DFT results

According to PET-OMat-S (machine-learned potential), MnSn2 in I4/mcm has a cell volume per atom of 19.3 A^3/atom. Measurements on MnSn2 (I4/mcm) find a volume of 19.94 Å³/atom (157 K, diffraction). At the r2SCAN level, RbTlPtI6 in F-43m shows a calculated min. direct gap of 0.372 eV. According to PBE+U, Ag4OS in P-43m has an electron effective mass of 0.37 m₀. According to PBE, TaSiC2 in P3m1 has a cell volume per atom of 12.4 A^3/atom.